Cs2LiBiBr6 [P4/mmm] by SevenNet-0 (machine-learned potential) => formation energy per atom -1.43 eV atom⁻¹
VRb$_4$S$_4$ [#215], ε$_{biax}$ = +2% in the (110) plane, all other strains zero by DFT-PBE => density of states N(E) averaged over approximately E$_F$ ± 0.2 eV 0.585 states/eV per atom, spin polarisation of the electronic states near the Fermi level 100 %, maximum spin magnetic moment on a single atom 0.960 μ_B, elastic strain energy 2.124 meV/atom, average in-plane stress (tensile positive) 0.521 GPa
tellurium trioxide [#167], pressure: 15 GPa by PBE+D3(BJ) => computed direct band gap 0.619 eV
Bi$_2$SeTe$_2$, 2D form, +2% in-plane uniaxial strain perpendicular to the shortest lattice vector by DFT-PBEsol (remark: doubtful) => conduction band minimum below the vacuum level 5.11 eV
Tl$_2$TeI$_6$ [#225] by DFT-r2SCAN => electron effective mass 0.27 m_0
GaIn$_5$N$_6$ [#8], under uniaxial strain of -0.8% in the [001] direction by MACE-MPA-0 (machine-learned potential) => elastic strain energy 0.422 meV/atom, σ (uniaxial, tension positive) -1.091 GPa
NiCoSi$_4$ [#123] by DFT (LDA) => volume 12.3 Å^3/atom
CdB$_2$I$_8$ [#164], using the MgB$_2$I$_8$ cell parameters by vdW-DF => computed bandgap 0.54 eV
CsCl-type rhodium aluminide by TPSS (remark: doubtful) => average v$_F$ 5.243 10⁵ m/s
calcium zirconate [#156], (0001) in-plane biaxial strain of -1% by rigid-ion Morse (force field) => elastic strain energy 3.106 meV/atom, average in-plane stress (tensile positive) -3.933 GPa
wurtzite gallium arsenide by DFT-PBEsol => volume 22.7 Å^3/atom; vs experiment: GaAs (F-43m): volume 22.59 Å³/atom (diffraction)
GaZnHgSb$_2$ [#10], pressure: 2 GPa by DFT-PBE => maximum first-shell Ga–neighbour separation r$_{max}$ 3.103 angstrom, volume change -4.980 %